Simulation summary

DFT-HSE06 predicts that TaTi2SiC4 (P3m1) (-4.5% biaxial strain in the (10-10) plane) has a calculated bandgap energy of 0.00 eV. DFT-HSE06 gives GaCu2Ag (P4/mmm) (on the lattice of AuCu2Ag) a calculated bandgap energy of 0.00 eV. Measurements on unstrained SiO2 (P42/mnm) find an optical gap of 8.75 eV (single crystal, 290 K, optical absorption threshold). DFT-PBEsol gives coesite (silicon(IV) oxide) (C2/c) (+0.8% biaxial strain in the (010) plane) a calculated lowest direct bandgap of 5.658 eV. In experiments on CaMoO4 (I41/a), the band gap is 3.87 eV (powder, optical band gap). LAK gives CaMoO4 (calcium molybdenum oxide) (P4/nbm) a calculated bandgap energy of 3.40 eV. PET-OMat-S (machine-learned potential) predicts that IrCo2PdSi4 (Pmmm) has an atomic volume of 12.5 Å³/atom. HSE12s+SOC predicts that HfW2N (P4/nmm) (on the lattice of HfTa2N) has a density of states N(E) averaged over approximately EF ± 0.2 eV of 0.329 states/eV per atom. MACE-MPA-0 (machine-learned potential) gives NaCa2Ga4 (Immm) (-1.5% biaxial strain in the (100) plane) (remark: doubtful: it relaxed to a cell whose proportions differ from the given one's by over 8%) an atomic volume of 23.5 Å³/atom. PET-MAD-S 1.6 (machine-learned potential) gives U2Zr (P6/mmm) a c44 of 23.40 GPa, a Poisson's ratio (Voigt–Reuss–Hill average) of 0.375, a longitudinal sound velocity vl (polycrystalline) of 2.979 km s⁻¹, a S-wave velocity of the polycrystalline material of 1.333 km s⁻¹ and a ΘD (elastic) of 162.9 K. LDA (VWN) predicts that Mo2S2SeTe (P3m1) (-3% biaxial strain in the (0001) plane) has a calculated lowest direct bandgap of 1.156 eV. mBJ gives CaMgSn2O6 (Pmn2_1) (on the lattice of CaMgTi2O6) an electron effective mass of 0.44 m_0. SG4 predicts that Mg3SnPb2As3Sb3 (Cm) has a heat of formation of -0.05 eV per atom. When AgBi3S5 (C2/m) is measured, the band gap is 0.6 eV (polycrystal, 295 K, diffuse reflectance absorption edge). LAK predicts that pavonite (AgBi3S5) has a calculated lowest direct bandgap of 0.989 eV. SOGGA gives Sr3Mg3In2Ga (P-62m) an atomic volume of 28.6 Å³/atom. DFT-r2SCAN gives RuIrNi4Al2C (P4/mmm) (+3.6% uniaxial strain along [110]) an atomic volume of 11.7 Å³/atom. PBEsol+D3(BJ) gives Li2GeTe3 (Cm) (Cm order) (remark: doubtful: it includes the strain energy of another functional's geometry) a heat of formation of -0.41 eV per atom. DFT-r2SCAN gives Ni4Co2AuIn3 (Pm) (+0.75% biaxial strain in the (001) plane) a net magnetization of 0.49 μB/atom.